Calculations on 2H-LiNbS₂(11-20) surface (6.7 Å thin film) with GGA-PBEsol yield a surface energy of 1.68 J m⁻².

Calculations on Hg₃SeTe₄Zn₂(11-20) surface (R3m, rhombohedral) (4.4 Å thin film) with GGA-PBEsol yield a computed minimum direct energy gap of 1.664 eV.

With r2SCAN meta-GGA, we obtain for thallium arsenic selenide (R3m, rhombohedral) a mean atomic volume of 30.1 Å^3/atom. In the lab, it shows a volume of 28.50 Å³/atom (diffraction).

Calculations on ordered Sc₀.₅Al₀.₅N (P-4m2, tetragonal) with GGA-PBEsol yield a Γ-point frequency of the computational cell's topmost phonon branch of 660.8 cm^-1 and an energy relative to the composition-weighted average of AlN and ScN in their F-43m forms of 100.8 meV per atom.

Calculations on rocksalt lanthanum monoselenide(001) surface (18.3 Å thin film) with GGA-PBE yield a surface energy of 0.47 J m⁻².

Calculations on a neutral Si vacancy in GeSiO4 (Pc) (24-atom cell) with GGA-PBEsol yield a cell spin magnetic moment of 4 Bohr magnetons and a largest atomic spin magnetic moment of 0.807 Bohr magnetons.

Calculations on TaW₂(001) surface (Fmmm, orthorhombic) (13.5 Å thin film) with WC (remark: doubtful: it includes the strain energy of another functional's geometry) yield a surface energy of 3.61 J m⁻².

Calculations on a neutral N vacancy (VN) in CNNbTi (P4/mmm, tetragonal) (32 atoms per supercell) with r2SCAN meta-GGA yield a D(E) averaged from about 0.4 eV below to about 0.4 eV above E_F of 0.388 states/eV per atom.